Simulation summary

cubic rhenium(VI) oxide by LAK -> calculated E$_{gap}$ 0.00 eV; vs experiment: band gap 0 eV (metallic, no gap)
L12 Ni3Ge (Pm-3m), on the lattice of Ni3Mn by PBE+D2 -> calculated E$_{gap}$ 0.00 eV
ZrMoSe$_{2}$Te$_{2}$ (Cm), uniaxial strain ∥ [001]: +2%, transverse dimensions constant by PBE+D3(BJ) -> calculated E$_{gap}$ 0.00 eV
SrCaHfTiO$_{6}$ (I$\bar{4}$) by DFT-PBEsol -> calculated E$_{gap}$ 2.89 eV
zinc blende aluminium antimonide by GW (G0W0 from PBE) -> calculated E$_{gap}$ 1.76 eV; vs experiment: band gap 1.58 eV (sphalerite, 300 K, indirect)
Li$_{2}$TaNbS$_{6}$ (R3) by HSE06@PBE -> calculated E$_{gap}$ 1.41 eV
TiMo2SnSe8 (C2/m), on the lattice of TiMo2SnS8 by optB86b-vdW -> calculated E$_{gap}$ 0.00 eV
zinc blende ZnSe, ε$_{biax}$ = +1% in the (111) plane by HSE06@PBE -> calculated E$_{gap}$ 1.99 eV; vs experiment: unstrained ZnSe (zincblende, F-43m): band gap 2.7 eV (298 K)
wurtzite indium monoarsenide (P6$_{3}$mc) by PBE0 -> calculated E$_{gap}$ 1.10 eV; vs experiment: InAs (wurtzite, P63mc): band gap 0.44 eV (nanostructure, 300 K, polarized photocurrent spectroscopy)
CdMg4O5 (I-4m2), +1.6% biaxial strain in the (001) plane, other dimensions held by DFT (r2SCAN) -> calculated E$_{gap}$ 2.29 eV
half-Heusler TiPtGe (F-43m), +1.6% uniaxial strain along [001] by r2SCANh -> calculated E$_{gap}$ 1.58 eV
orthorhombic silicon(IV) sulfide by GW (G0W0 from PBEsol) -> calculated E$_{gap}$ 4.31 eV
diindium trioxide (In$_{2}$O$_{3}$) (P$\bar{4}$m2), lattice parameters set to Gd$_{2}$O$_{3}$ values by DFT (r2SCAN) -> calculated E$_{gap}$ 0.00 eV; vs experiment: unstrained In2O3 (Ia-3): band gap 2.72 eV (single crystal, indirect, optical absorption)
InGaAs2 (R3m), on the lattice of InGaSb2 by DFT (r2SCAN) -> calculated E$_{gap}$ 0.00 eV; vs experiment: unstrained Ga0.5In0.5As (alloy, F-43m): band gap 0.81 eV
SrGaSnH (P3m1), lattice parameters set to SrGaGeH values by DFT-PBE (remark: doubtful: the gap is so narrow that the bands may be crossed or inverted) -> calculated E$_{gap}$ 0.08 eV
BiSbTe$_{3}$ (R3m), -0.75% [11$\bar{2}$0] uniaxial strain by GLLB-SC -> calculated E$_{gap}$ 0.33 eV
MgZn$_{3}$S$_{4}$ (Pmm2), ε$_{biax}$ = +2% in the (001) plane by DFT (LDA) -> calculated E$_{gap}$ 2.33 eV; vs experiment: Zn0.75Mg0.25S (alloy, P63mc): band gap 3.95 eV (film, 300 K, optical transmission)
Al5P3Sb2 (R3m) by DFT (r2SCAN) -> calculated E$_{gap}$ 0.64 eV
La$_{2}$ScLuO$_{6}$ (Pm), lattice parameters set to La$_{2}$YLuO$_{6}$ values by DFT-PBEsol -> calculated E$_{gap}$ 3.72 eV
ZrHfN$_{2}$ (P4/mmm) by MS2 -> calculated E$_{gap}$ 0.00 eV
HfNb$_{3}$N$_{4}$ (R$\bar{3}$m) by DFT (r2SCAN) -> calculated E$_{gap}$ 0.00 eV
Ga4AlP5 (Imm2), -0.5% biaxial strain in the (010) plane by DFT-PBEsol -> calculated E$_{gap}$ 1.49 eV
hexagonal boron nitride, +1.5% biaxial (0001) strain at constant perpendicular cell length by HSE06@PBE -> calculated E$_{gap}$ 4.67 eV; vs experiment: unstrained BN (hexagonal, P63/mmc): band gap 5.95 eV (single crystal, direct)
ferroelectric orthorhombic zirconium(IV) oxide, +0.75% [001] uniaxial strain by DFT-PBEsol -> calculated E$_{gap}$ 3.68 eV; vs experiment: unstrained ZrO2 (phase not stated): band gap 5.8 eV (indirect)